| crystal | space group | case | experiment | functional | remark | result |
|---|---|---|---|---|---|---|
| CdHgZnSe<sub>3</sub> | P3m1 | - | - | Stillinger-Weber (force field) | - | elastic constant C44 19.77 GPa; Poisson's ratio (Hill average) 0.310; longitudinal speed of sound in a polycrystal 3.716 km/s; transverse speed of sound in a polycrystal 1.950 km/s; elastic Debye temperature 219.1 K |
| Mg<sub>4</sub>As<sub>2</sub>Te | P-6m2 | - | - | DFT (PBEsol) | - | elastic constant C44 -4.87 GPa |
| YAlN<sub>2</sub> | P-3m1 | - | - | PET-OMat-S (machine-learned potential) | - | elastic constant C44 113.1 GPa; Poisson's ratio (Hill average) 0.270; longitudinal speed of sound in a polycrystal 7.697 km/s; transverse speed of sound in a polycrystal 4.321 km/s; elastic Debye temperature 633.1 K |
| Hg<sub>4</sub>SSe<sub>2</sub>Te | P3m1 | - | - | MACE-MPA-0 (machine-learned potential) | - | elastic constant C44 11.64 GPa; Poisson's ratio (Hill average) 0.348; longitudinal speed of sound in a polycrystal 2.781 km/s; transverse speed of sound in a polycrystal 1.341 km/s; elastic Debye temperature 142.0 K |
| YHg | Pm-3m | at the lattice parameters of CaHg | - | r2SCAN meta-GGA | - | elastic constant C44 35.14 GPa; Poisson's ratio (Hill average) 0.296; longitudinal speed of sound in a polycrystal 3.292 km/s; transverse speed of sound in a polycrystal 1.773 km/s; elastic Debye temperature 197.6 K |
| Mn<sub>6</sub>ZnAlC<sub>2</sub> | P4/mmm | - | - | MACE-MPA-0 (machine-learned potential) | - | elastic constant C44 86.52 GPa |
| rutile TiO2 | P42/mnm | - | C44 = 123.8 GPa (single crystal, 300 K), Poisson's ratio = 0.28 (296 K, purity 99.6%, sample density 4.01 g/cm3), longitudinal speed of sound = 9.27 km/s (rutile, polycrystal), transverse speed of sound = 5.14 km/s (rutile, polycrystal, Hill average from single-crystal data), Debye temperature = 780.1 K (rutile, 298 K, from elastic constants, Hill average of single-crystal elastic constants, ultrasonic pulse) | PET-MAD-S 1.6 (machine-learned potential) | - | elastic constant C44 122.2 GPa; Poisson's ratio (Hill average) 0.270; longitudinal speed of sound in a polycrystal 9.378 km/s; transverse speed of sound in a polycrystal 5.268 km/s; elastic Debye temperature 799.5 K |
| Mn6ZnSnC2 | P4/mmm | - | - | MACE-MPA-0 (machine-learned potential) | - | elastic constant C44 70.55 GPa |
| ZrN (zirconium nitride) | Fm-3m | at the lattice parameters of InN | unstrained ZrN (Fm-3m): C44 = 138 GPa (295 K, neutron scattering), Poisson's ratio = 0.25, Debye temperature = 515 K (calorimetric, heat capacity) | DFT-LDA | - | elastic constant C44 122.0 GPa; Poisson's ratio (Hill average) 0.230; longitudinal speed of sound in a polycrystal 7.688 km/s; transverse speed of sound in a polycrystal 4.554 km/s; elastic Debye temperature 651.2 K |
| Ti<sub>3</sub>TaCo<sub>8</sub> | R3m | - | - | PET-OMat-S (machine-learned potential) | - | elastic constant C44 91.90 GPa |
| NbMo<sub>2</sub>CN<sub>2</sub> | P-6m2 | - | - | PET-OMat-S (machine-learned potential) | - | elastic constant C44 198.8 GPa |
| Ge<sub>2</sub>Al<sub>2</sub>Te<sub>5</sub> | P-3m1 | - | - | DFT-LDA | - | elastic constant C44 13.31 GPa; Poisson's ratio (Hill average) 0.286 |
| GdYBi<sub>2</sub> | R-3m | - | - | PET-OMat-S (machine-learned potential) | - | elastic constant C44 37.91 GPa; Poisson's ratio (Hill average) 0.284; longitudinal speed of sound in a polycrystal 3.155 km/s; transverse speed of sound in a polycrystal 1.732 km/s; elastic Debye temperature 180.4 K |
| Cd6S4SeTe | P3m1 | - | - | Stillinger-Weber (force field) | - | elastic constant C44 31.72 GPa; Poisson's ratio (Hill average) 0.251; longitudinal speed of sound in a polycrystal 4.414 km/s; transverse speed of sound in a polycrystal 2.546 km/s; elastic Debye temperature 281.7 K |
| Hg<sub>2</sub>Zn<sub>4</sub>Se<sub>3</sub>Te<sub>3</sub> | P3m1 | - | - | DFT (PBEsol) | doubtful | elastic constant C44 16.80 GPa; Poisson's ratio (Hill average) 0.344; longitudinal speed of sound in a polycrystal 3.393 km/s; transverse speed of sound in a polycrystal 1.655 km/s; elastic Debye temperature 184.2 K |
| L12 Pt<sub>3</sub>Sn | Pm-3m | - | - | r2SCAN meta-GGA | - | elastic constant C44 74.61 GPa; Poisson's ratio (Hill average) 0.364; longitudinal speed of sound in a polycrystal 4.181 km/s; transverse speed of sound in a polycrystal 1.933 km/s; elastic Debye temperature 255.4 K |
| Li<sub>2</sub>AgIn | F-43m | - | - | DFT-LDA | - | elastic constant C44 44.94 GPa; Poisson's ratio (Hill average) 0.324 |
| GeSi3 | P-4m2 | - | - | GFN1-xTB (tight binding) | - | elastic constant C44 51.77 GPa; Poisson's ratio (Hill average) 0.277; Vickers hardness (empirical estimate) 6.422 GPa; longitudinal speed of sound in a polycrystal 6.904 km/s; transverse speed of sound in a polycrystal 3.837 km/s; elastic Debye temperature 450.4 K |
| AgCuAl2 | P-6m2 | - | - | PET-OMat-S (machine-learned potential) | - | elastic constant C44 35.23 GPa; Poisson's ratio (Hill average) 0.346; longitudinal speed of sound in a polycrystal 4.843 km/s; transverse speed of sound in a polycrystal 2.349 km/s; elastic Debye temperature 317.1 K |
| PdZnPb<sub>2</sub>O<sub>6</sub> | R3 | - | - | SevenNet-0 (machine-learned potential) | - | elastic constant C44 37.45 GPa; Poisson's ratio (Hill average) 0.341; longitudinal speed of sound in a polycrystal 4.212 km/s; transverse speed of sound in a polycrystal 2.070 km/s; elastic Debye temperature 293.8 K |
| Ag₂MoO₆Ti | P4/mmm | - | - | DFT (PBE) | - | elastic constant C44 56.17 GPa; Poisson's ratio (Hill average) 0.313; longitudinal speed of sound in a polycrystal 6.645 km/s; transverse speed of sound in a polycrystal 3.470 km/s; elastic Debye temperature 505.1 K |
| Au (gold) | - | - | C44 = 45.4 GPa (single crystal, 0 K), Poisson's ratio = 0.42 (fcc), longitudinal speed of sound = 3104 m/s, transverse speed of sound = 1220 m/s, Debye temperature = 165 K (fcc) | r2SCAN meta-GGA | - | elastic constant C44 27.15 GPa; Poisson's ratio (Hill average) 0.441; longitudinal speed of sound in a polycrystal 3.126 km/s; transverse speed of sound in a polycrystal 1.014 km/s; elastic Debye temperature 132.2 K |
| CdPbSSe | R3m | - | - | PET-MAD-S 1.6 (machine-learned potential) | - | elastic constant C44 27.24 GPa; Poisson's ratio (Hill average) 0.331; longitudinal speed of sound in a polycrystal 3.571 km/s; transverse speed of sound in a polycrystal 1.795 km/s; elastic Debye temperature 206.0 K |
| MgZr<sub>2</sub>N<sub>3</sub>Cl | P4/mmm | - | - | DFT (PBEsol) | - | elastic constant C44 28.29 GPa; Poisson's ratio (Hill average) 0.303 |
| Co<sub>3</sub>Rh | R-3m | - | - | MACE-MPA-0 (machine-learned potential) | - | elastic constant C44 92.83 GPa; Poisson's ratio (Hill average) 0.277; longitudinal speed of sound in a polycrystal 6.078 km/s; transverse speed of sound in a polycrystal 3.377 km/s; elastic Debye temperature 488.6 K |
| RuBC | P6<sub>3</sub>mc | - | - | PET-OMat-S (machine-learned potential) | - | elastic constant C44 8.38 GPa; Poisson's ratio (Hill average) 0.382 |
| CrNbS<sub>2</sub>O<sub>10</sub> | P4 | - | - | SevenNet-0 (machine-learned potential) | - | elastic constant C44 35.52 GPa |
| CsCl-type nickel monoaluminide | - | - | C44 = 116 GPa, Poisson's ratio = 0.318 (ultrasonic pulse-echo) | DFT (PBE) | - | elastic constant C44 118.5 GPa; Poisson's ratio (Hill average) 0.300; longitudinal speed of sound in a polycrystal 6.550 km/s; transverse speed of sound in a polycrystal 3.499 km/s; elastic Debye temperature 506.6 K |
| PdAl | Pm-3m | at the lattice parameters of PdIn | - | r2SCAN meta-GGA | - | elastic constant C44 32.82 GPa; Poisson's ratio (Hill average) 0.297; longitudinal speed of sound in a polycrystal 3.620 km/s; transverse speed of sound in a polycrystal 1.945 km/s; elastic Debye temperature 248.9 K |
| CoIrAgCu | P3m1 | - | - | MACE-MPA-0 (machine-learned potential) | - | elastic constant C44 35.41 GPa; Poisson's ratio (Hill average) 0.333; longitudinal speed of sound in a polycrystal 4.268 km/s; transverse speed of sound in a polycrystal 2.137 km/s; elastic Debye temperature 295.5 K |
| ScGaN<sub>2</sub> | P4/mmm | - | - | DFT (PBE) | - | elastic constant C44 148.3 GPa |
| TiTaNb<sub>2</sub>N<sub>4</sub> | P3m1 | - | - | PET-MAD-S 1.6 (machine-learned potential) | - | elastic constant C44 175.5 GPa |